Simulation summary

According to DFT (LDA), tetragonal Cu4S4Ti (space group I-42m, No. 121) (5 GPa) has a calculated lowest direct bandgap of 1.754 eV. At the HSE06@PBE level, CsSrBr3 (space group Pnma) shows a calculated lowest direct bandgap of 5.482 eV. At the PET-OMat-S (machine-learned potential) level, Hf4ZrTa5Si6 (space group P3) shows an elastic stiffness c44 of 59.45 GPa. According to DFT-PBEsol, monoclinic AlO4Ta (space group C2/m, No. 12) (-3.6% (001) biaxial strain, out-of-plane dimension fixed) has an electron band mass of 1.06 m_e. According to DFT-PBE, orthorhombic Fe4Ge4Hf3 (space group Immm, No. 71) has a maximum atom-resolved spin moment of 1.530 μB. According to DFT (r2SCAN), rutile WO2 (space group P42/mnm) has a D(E) averaged from about 0.2 eV below to about 0.2 eV above E_F of 0.284 states/eV per atom. According to DFT-PBE, PtNiGe2 (space group Pmc21) (+1% uniaxial strain along [001]) has a distance from Pt to its farthest first-shell neighbor of 2.936 Å and a ⟨ε_⊥⟩ of -0.391 %. At the DFT-PBEsol level, TlGaSeTe (space group Fmmm) (+1.6% uniaxial strain along [100]) shows a strain energy of 1.466 meV atom⁻¹ and an applied uniaxial stress (σ > 0 for tension) of 1.108 GPa. At the SevenNet-l3i5+D3(BJ) (machine-learned potential) level, orthorhombic In2NP (space group Pmc21, No. 26) (+2% [100] uniaxial strain, lateral dimensions fixed) (remark: without LO-TO splitting) shows a maximum zone-center phonon frequency (no LO-TO splitting) of 467 cm^-1. According to HSE06@PBE, rhombohedral AlO3Y (space group R-3c, No. 167) has a calculated lowest direct bandgap of 7.026 eV. At the DFT-PBE level, orthorhombic Ge3Si4Sn3 (space group Imm2, No. 44) (+2.4% equibiaxial strain in (100)) shows a strain energy of 10.71 meV atom⁻¹ and an average in-plane stress (tensile positive) of 2.520 GPa. At the DFT (r2SCAN) level, hexagonal AlC3Ta4 (space group P63/mmc, No. 194) (-1.2% equibiaxial strain in (0001)) shows a cell volume per atom of 13 Å3/atom. As measured, unstrained AlC3Ta4 (P63/mmc) has a volume of 12.64 Å³/atom (293 K, diffraction). According to SevenNet-0 (machine-learned potential), NaLaZr2O6 (space group Imm2) (+1.2% biaxial strain in the (001) plane) has a strain energy of 2.750 meV atom⁻¹ and an average in-plane stress (tensile positive) of 2.596 GPa. At the SevenNet-l3i5 (machine-learned potential) level, FeCoNi6 (space group R-3m) shows a frequency of the lowest Γ-point optical mode (negative values denote imaginary frequencies) of 94.19 cm^-1. According to DFT (LDA), Mg3SeTe2 (space group Imm2) (+2.25% biaxial strain in the (010) plane) (remark: without LO-TO splitting) has a maximum zone-center phonon frequency (no LO-TO splitting) of 282 cm^-1. At the HSE06@PBE level, monoclinic CdMg2O4Zn (space group Pm, No. 6) shows a calculated lowest direct bandgap of 2.965 eV.